Calculated properties

At the DFT (r2SCAN) level, BiO3Sb (Pna2_1, No. 33) shows a hole mass (harmonic mean over directions) of 1.249 m_e, a highest zone-centre vibration of the computed cell of 667.6 cm⁻¹ and an energy of mixing from Bi2O3 and Sb2O3 in the Pccn structure of -14.88 meV/atom.

At the PET-MAD-S 1.6 (machine-learned potential) level, FrCsAg2Te2 (P-3m1) shows a bulk modulus of 24 GPa.

According to DFT (r2SCAN), HfSiTi (P4/nmm, No. 129) (+1.6% [110] uniaxial strain) has a lattice constant a of 3.785 Å, a lattice constant c of 7.233 Å, a density of 8.155 g/cm³, a mean distance to the nearest neighbour of 2.688 Å, a shortest distance from Hf to its first shell of neighbours of 2.743 Å and a longest distance from Hf to its first shell of neighbours of 2.791 Å.

At the r2SCAN+rVV10 level, ZrSeTe (C2/m) (+1.6% uniaxial strain along [100], other dimensions held) (remark: without LO-TO splitting) shows a top optical phonon of 236 cm⁻¹.

At the PBEsol+DMFT level, Ag2Co3PtSc2 (Fmmm, No. 69) shows a theoretical band gap of 0.00 eV.

At the DFT (r2SCAN) level, MoW2 (Cmme, No. 67) (same cell size and shape as TaW2) shows a resistivity at 300 K of 7.1 μΩ cm.

At the DFT (PBEsol) level, As2ClLuO4 (P4/mmm, No. 123) shows a hole mass (harmonic mean over directions) of 1.002 m_e.

According to PBEsol+SOC, full-Heusler MnRh2Sb (Fm-3m) has a theoretical band gap of 0.00 eV.

According to SevenNet-0+D3(BJ) (machine-learned potential), CaLaO6SbZn (Cm, No. 8) has a volume of 12.6 Å³ per atom.

At the r2SCAN+rVV10 level, Al4PtSi (P4/mmm, No. 123) shows a volume of 17.3 Å³ per atom.

According to HSE06+D3(BJ), As4O5 (P2_1/m, No. 11) (remark: doubtful: this method may have relaxed the cell to another structure than the given one) has a theoretical smallest direct gap of 3.267 eV.

At the PET-OMat-S (machine-learned potential) level, Co2NiSn2 (R3m, No. 160) shows an energy of formation of 0.15 eV per atom.

At the MS0 level, GeSSeSn (R3m, No. 160) (biaxial ε∥ = +1.5%, (0001) plane) shows a theoretical smallest direct gap of 0.385 eV.

According to DFT (r2SCAN), PdSr (Cmcm, No. 63) has a volume of 27.1 Å³ per atom.

According to MACE-MPA-0 (machine-learned potential), Al4HfNi5 (P4/mmm, No. 123) has an energy of formation of -0.60 eV per atom.

At the DFT (PBEsol) level, Cd4SSe2Te (P-4m2, No. 115) shows a theoretical smallest direct gap of 0.436 eV.

According to hybrid DFT (HSE06), PbGe5Si2 (Pmm2) has a shear modulus (Hill average) of 50.20 GPa, a Young's modulus (Hill average) of 121.0 GPa, a Poisson's ratio (Hill average) of 0.205, a longitudinal speed of sound in a polycrystal of 4.997 km/s, a transverse speed of sound in a polycrystal of 3.042 km/s and an elastic Debye temperature of 347.0 K.

At the AFQMC level, NaLiO2 (P-6m2) shows a cohesive energy of 3.253 eV/atom.

At the evGW0@r2SCAN level, Al5C3N (P6_3mc, No. 186) (biaxial ε∥ = +1.5%, (10-10) plane) shows a theoretical band gap of 1.51 eV. As measured, unstrained Al5C3N (alloy, P63/mmc) has a band gap of 2.2 eV.

At the PET-MAD-S 1.6 (machine-learned potential) level, Al3As4In (P-43m, No. 215) (-0.8% [001] uniaxial strain) shows a mean lattice thermal conductivity at 300 K of 27.84 W/(m K), a lattice thermal conductivity across the c axis at 300 K of 28.12 W/(m K), a lattice thermal conductivity along the c axis at 300 K of 27.28 W/(m K) and a mean lattice thermal conductivity at 300 K with a single isotope of each element of 27.91 W/(m K).

According to PBEsol+D3, defect stannite Ga2Se4Zn (I-42m, No. 121) has a theoretical band gap of 1.07 eV. As measured, it has a band gap of 2.32 eV (defective stannite, single crystal, 298 K, optical absorption).

At the DFT (PBEsol) level, BaSbY (P4/nmm, No. 129) shows a resistivity times mean free path, ρλ (along c) of 32.59 10⁻¹⁶ Ω m², a Poisson's ratio (Hill average) of 0.330, a longitudinal speed of sound in a polycrystal of 2.899 km/s, a transverse speed of sound in a polycrystal of 1.462 km/s and an elastic Debye temperature of 149.9 K.

According to DFT (PBEsol), MgSnN2 (I-42d) has a lowest optical phonon at the zone centre (negative if imaginary) of 161.7 cm⁻¹.

According to PET-OMAD-S (machine-learned potential), Pt2Mo-type Ni2V (biaxial ε∥ = -2.4%, (001) plane) has a volume of 10.6 Å³ per atom. Measurements on unstrained Ni2V (Immm) find a volume of 11.57 Å³/atom (diffraction).

At the GFN1-xTB (tight binding) level, SeZr2 (P6_3/mmc, No. 194) (biaxial ε∥ = +0.5%, (11-20) plane) (remark: doubtful: it relaxed to a cell whose proportions differ from the given one's by over 8%) shows a density of states within about 0.2 eV of the Fermi level of 4.099 states/eV per atom, an energy relative to the unstrained cell of 0.995 meV/atom and a mean in-plane stress, positive in tension of 0.408 GPa.

At the HISS level, LiScSe2 (R3m, No. 160) shows a theoretical smallest direct gap of 3.459 eV.

At the DFT (PBEsol) level, C15 TaV2 (Fd-3m, No. 227) (+1.6% biaxial strain parallel to (111), zero out-of-plane strain) (remark: without LO-TO splitting) shows a top optical phonon of 350 cm⁻¹.

At the vdW-DF3-opt2 level, δ-WN (P-6m2) (+2% biaxial strain in the (10-10) plane) (remark: without LO-TO splitting) shows a top optical phonon of 445 cm⁻¹.

According to r2SCAN+SOC, BIn2NSb2 (Cm, No. 8) has a density of states within about 0.2 eV of the Fermi level of 0.152 states/eV per atom.

At the vdW-DF3-opt2 level, beta-Al2O5Ti (-1% [001] uniaxial strain) shows a volume of 10.3 Å³ per atom.

According to DFT (r2SCAN), CdLa2 (Cmcm, No. 63) has an elastic Debye temperature of 168.8 K.

At the SOGGA11 level, ClF2Na3 (P-3m1, No. 164) shows an elastic Debye temperature of 340.3 K.